DFT results

[HSE12s] RuCoCuAl (P4mm), +6.75% shear strain between [001] and [110]: theoretical band-gap energy = 0.00 eV
[r2SCAN meta-GGA] Cd₃HgZn₄Se₈ (R3m): E_f = -0.70 eV per atom
[PBEsol+DMFT] TlAgMnSnCl₆ (R3), cell parameters taken from TlAgMnSnBr₆: largest lasting magnetic moment of any d shell in the paramagnetic regime = 4.888 μ_B, maximum short-time (τ = 0) d-shell moment = 4.899 μ_B
[vdW-DF2] NaAlSiS4 (I-4): volume = 24.6 Å³/atom
[GGA-PBEsol] KAgC₂N₂ (R-3m), [1-100] axis strained uniaxially by -2% (remark: doubtful): orientationally averaged effective hole mass (harmonic average) = 2.593 mₑ
[v2-sregTM] FePtPd₂ (P3m1), cell parameters taken from FeCoPd₂: electronic DOS in a window of about ±0.2 eV centered on the Fermi energy = 0.875 states/eV per atom, mean Fermi speed = 3.761 10⁵ m/s, spin polarisation of the electronic states near the Fermi level = 2.55 %, highest spin moment of any atom = 2.883 μ_B
[GGA-PBEsol] TiNb2Si2C5 (P3m1): volume = 12.2 Å³/atom
[DFT-LDA] PbHgSSe (P3m1): E_f = -0.22 eV per atom
[PET-OMat-S (machine-learned potential)] TaFeNi₂ (P4/mmm): E_f = -0.25 eV per atom
[GGA-PBEsol] RePd5Si (P4/mmm): electronic DOS in a window of about ±0.2 eV centered on the Fermi energy = 0.976 states/eV per atom, spin polarisation of the electronic states near the Fermi level = 21.61 %, highest spin moment of any atom = 1.257 μ_B
[MACE-MPA-0 (machine-learned potential)] MoIrCo5Al (Amm2): VRH shear modulus G = 87.13 GPa, E_Hill = 228.7 GPa, Poisson's ratio (Voigt–Reuss–Hill average) = 0.312, aggregate compressional wave velocity VP = 5.517 km/s, aggregate shear-wave velocity VS = 2.883 km/s, Debye temperature from elastic constants = 418.5 K
[MACE-MPA-0 (machine-learned potential)] Sn₂In₂Te₅ (P-3m1), P-3m1 site ordering, fraction of unlike pairs = 0% (remark: doubtful: it includes the strain energy of another functional's geometry): relative energy vs. the P-3m1 ordering with 29% heteroatomic pairs = 2.461 meV atom⁻¹
[HSE06 hybrid DFT] Al5P2As3 (I-4m2), at 2 GPa: strong optical absorption onset E_onset at 10 μm⁻¹ = 4.030 eV, reflectance (589 nm) = 23.63 %, optical constant n at 589 nm = 2.892, absorption index k at 589 nm = 0.000, optical constant n at 193 nm = 2.139, absorption index k at 193 nm = 2.962
[r2SCAN meta-GGA] copper cadmium tin selenide (Cu₂CdSnSe₄) (Amm2): volume = 24.8 Å³/atom; vs measured: Cu2CdSnSe4 (I-42m): volume = 24.26 Å³/atom (diffraction)
[BEEF-vdW] hexalithium uranate (Li₆UO₆) (R-3m), [1-100] axis strained uniaxially by +3%: theoretical band-gap energy = 2.02 eV
[HSEsol] MnGeF6 (P-1): highest spin moment of any atom = 4.461 μ_B